{"compound": "monoclinic Ta1 Ti2", "space_group": "P21/m, monoclinic", "system": "Ag replacing Ti (site 1 of 8), 1 in every 32 substituted", "method": "DFT (r2SCAN)", "remark": "doubtful: the cells may differ in a second way, such as a distortion that only some of them made, so their differences needn't come from the stated change", "lattice constant a [Å]": 8.470, "lattice constant b [Å]": 4.548, "lattice constant c [Å]": 11.48, "mean distance from the doped site to its 14 nearest neighbours [Å]": 3.069, "change in volume per atom [%]": -0.241}
{"compound": "orthorhombic Br2 Yb1", "space_group": "Pbca, orthorhombic", "measured": "a = 7.087 Å (powder X-ray diffraction, on the paper's own axes)", "method": "hybrid DFT (HSE06)", "remark": "doubtful: two programs disagree under PBEsol", "lattice constant a [Å]": 7.164, "lattice constant b [Å]": 14.01, "lattice constant c [Å]": 7.387}
{"compound": "NbIr", "space_group": "P4/mmm", "system": "W substituting for Nb, 4.17% W", "method": "DFT (r2SCAN)", "lattice constant a [Å]": 2.858, "lattice constant c [Å]": 3.869, "mean distance from the doped site to its 12 nearest neighbours [Å]": 2.781, "change in volume per atom [%]": -0.243}
{"compound": "α-SnSe", "space_group": "Pnma", "system": "Cl substituting for Se, 6.25% Cl", "method": "r2SCAN+rVV10", "lattice constant a [Å]": 11.79, "lattice constant b [Å]": 4.115, "lattice constant c [Å]": 4.426, "mean distance from the doped site to its 3 nearest neighbours [Å]": 2.925, "change in volume per atom [%]": -1.650}
{"compound": "tetragonal P2 Pd4 Y1", "space_group": "P42/mnm, tetragonal", "method": "DFT (r2SCAN)", "lattice constant a [Å]": 7.669, "lattice constant c [Å]": 3.806}
{"compound": "rhombohedral Cl5 Cu1 Li4", "space_group": "R3m, rhombohedral", "system": "Pd replacing Li (site 3 of 4), 1 in every 16 substituted", "method": "DFT (r2SCAN)", "lattice constant a [Å]": 3.878, "lattice constant c [Å]": 46.90, "mean distance from the doped site to its 4 nearest neighbours [Å]": 2.556, "change in volume per atom [%]": 0.088}
{"compound": "hexagonal Al5 Mo1", "space_group": "P6322, hexagonal", "system": "Au replacing Mo, 1 in every 8 substituted", "method": "DFT (r2SCAN)", "lattice constant a [Å]": 4.871, "lattice constant c [Å]": 8.903, "mean distance from the doped site to its 12 nearest neighbours [Å]": 2.837, "change in volume per atom [%]": 0.715}
{"compound": "cubic I1 Nb1 Se1", "space_group": "F-43m, cubic", "measured": "a = 10.779 Å (single crystal, 300 K, synchrotron single-crystal XRD)", "method": "DFT (r2SCAN)", "lattice constant a [Å]": 10.89, "density [g/cm³]": 6.140, "mean distance to the nearest neighbour [Å]": 2.704, "shortest distance between two atoms [Å]": 2.540}
{"compound": "HgZn3S4", "space_group": "Pmn21", "system": "B substituting for Zn (site 1 of 2), 16.7% B", "method": "DFT (r2SCAN)", "lattice constant a [Å]": 8.003, "lattice constant b [Å]": 6.454, "lattice constant c [Å]": 6.223, "mean distance from the doped site to its 4 nearest neighbours [Å]": 1.954, "change in volume per atom [%]": -4.329}
{"compound": "Sc2InS", "space_group": "R3m", "method": "DFT (r2SCAN)", "lattice constant a [Å]": 3.551, "lattice constant c [Å]": 23.06, "density [g/cm³]": 4.683, "mean distance to the nearest neighbour [Å]": 2.678, "shortest distance between two atoms [Å]": 2.521}
{"compound": "Y2Sc2O", "space_group": "P4/mmm", "system": "In substituting for Sc (12-fold site), 1 in 12", "method": "DFT (r2SCAN)", "lattice constant a [Å]": 5.058, "lattice constant c [Å]": 4.248, "mean distance from the doped site to its 12 nearest neighbours [Å]": 3.406, "change in volume per atom [%]": -0.819}
{"compound": "monoclinic Cu1 La1 S2", "space_group": "P21/c, monoclinic", "system": "Cd replacing Cu, 25% Cd substitution", "method": "DFT (r2SCAN)", "lattice constant a [Å]": 6.580, "lattice constant b [Å]": 7.464, "lattice constant c [Å]": 7.248, "mean distance from the doped site to its 5 nearest neighbours [Å]": 2.693, "change in volume per atom [%]": 6.020}
{"compound": "Ti6PdSb2", "space_group": "P31m", "method": "DFT (r2SCAN)", "lattice constant a [Å]": 7.361, "lattice constant c [Å]": 3.466}
{"compound": "SrCuSF", "space_group": "P4/nmm", "system": "As substituting for S, 1 in 8", "method": "DFT (r2SCAN)", "lattice constant a [Å]": 3.947, "lattice constant c [Å]": 8.726, "mean distance from the doped site to its 4 nearest neighbours [Å]": 2.406, "change in volume per atom [%]": 1.356}
{"compound": "tetragonal Cu2 In2 Ni1 Rh1 Zr2", "space_group": "P-4m2, tetragonal", "method": "DFT (r2SCAN)", "lattice constant a [Å]": 4.511, "lattice constant c [Å]": 6.406}
{"compound": "rhombohedral Ba2 Ga2 Sr1 Zn2", "space_group": "R-3m, rhombohedral", "method": "DFT (r2SCAN)", "lattice constant a [Å]": 4.511, "lattice constant c [Å]": 40.40}
{"compound": "cubic Ba4 Ca1 O12 Sn3", "space_group": "Im-3m, cubic", "method": "DFT (PBEsol)", "lattice constant a [Å]": 8.402}
{"compound": "tetragonal B1 Cu1 S2", "space_group": "I-42d, tetragonal", "system": "Te replacing Cu, 1 in every 8 substituted", "method": "DFT (r2SCAN)", "lattice constant a [Å]": 5.137, "lattice constant c [Å]": 8.934, "change in volume per atom [%]": 4.760}
{"compound": "Cu2ZnSnSe4", "space_group": "C2", "measured": "Cu2ZnSnSe4 (tetragonal, I-4): density 5.671 g/cm³ (single crystal, grown by Bridgman method, X-ray density)", "method": "DFT (PBEsol)", "lattice constant a [Å]": 8.017, "lattice constant b [Å]": 11.31, "lattice constant c [Å]": 5.669, "density [g/cm³]": 5.727, "mean distance to the nearest neighbour [Å]": 2.421, "mean distance from Sn to its 4 nearest neighbours [Å]": 2.591}
{"compound": "cubic Ir1 Mg1 Pt1 Zn1", "space_group": "F-43m, cubic", "method": "DFT (r2SCAN)", "lattice constant a [Å]": 6.112}
{"compound": "NiAu2Zn2", "system": "(001) film, about 11 Å thick (on the ordered crystal's own axes)", "method": "DFT (PBEsol)", "lattice constant a [Å]": 2.938, "lattice constant b [Å]": 9.265, "mean distance to the nearest neighbour [Å]": 2.525, "height between the outermost atoms [Å]": 8.687}
{"compound": "rhombohedral As1 Sc1 Se1 Y1", "space_group": "R3m, rhombohedral", "method": "DFT (r2SCAN)", "lattice constant a [Å]": 3.916, "lattice constant c [Å]": 20.49}
{"compound": "Mn3TeO8", "space_group": "C2/m", "system": "N substituting for O (site 1 of 3), 6.25% N", "method": "r2SCAN+rVV10", "remark": "not the ground state", "lattice constant a [Å]": 9.250, "lattice constant b [Å]": 5.872, "lattice constant c [Å]": 4.627, "mean distance from the doped site to its 3 nearest neighbours [Å]": 1.915, "change in volume per atom [%]": 0.831}
{"compound": "tetragonal Hf4 N5", "space_group": "I4/m, tetragonal", "method": "DFT (r2SCAN)", "lattice constant a [Å]": 7.158, "lattice constant c [Å]": 4.409}